Simulation summary

[PBEsol] cobalt cadmium chromium oxide (CoCdCr₄O₈) (F4̄3m, No. 216) (remark: not the ground state): largest spin moment on one atom = 2.859 μB
[PBE] GdScO3 (Pnma), +3% biaxial strain in the (001) plane, other dimensions held: largest spin moment on one atom = 6.779 μB, energy relative to the unstrained cell = 23.82 meV/atom, mean in-plane stress, positive in tension = 9.685 GPa
[PBE] iron copper zinc boride (Fe₆CuZn₅B₃) (Cmcm, No. 63): largest spin moment on one atom = 1.990 μB
[PBE] potassium chromium fluoride (K₃CrF₇) (P4/mbm, No. 127), spin-polarized, FM: largest spin moment on one atom = 1.875 μB
[PBE] Ni6MnO8 (R-3m), +1% biaxial strain in the (0001) plane (remark: doubtful): largest spin moment on one atom = 2.759 μB, energy relative to the unstrained cell = 1.363 meV/atom
[r2SCAN] NaVSiO₄ (Cmcm, No. 63): largest spin moment on one atom = 1.860 μB
[PBEsol+U] FeScO3 (R32), on the lattice of FeGaO3: largest spin moment on one atom = 4.199 μB; vs experiment: unstrained FeScO3 (R3c): ordered moment = 3.71 μB (for Fe, roughly, at 5 K)
[PBE] YVCo3C (P6/mmm): largest spin moment on one atom = 0.000 μB
[PBE+U] gadolinium cobalt arsenide (GdCo₉As₂) (I4₁/amd, No. 141): largest spin moment on one atom = 6.990 μB
[PBE+U] lithium cobalt niobium oxide (LiCoNbO₄) (P4₃22, No. 95): largest spin moment on one atom = 2.690 μB
[PBEsol] CaTi₂Ga₂ intermetallic (P4/nmm, No. 129), in the unit cell of CaTi₂Pb₂: largest spin moment on one atom = 0.926 μB
[PBE] Ca3Ni2Ga7 (R-3m): largest spin moment on one atom = 0.000 μB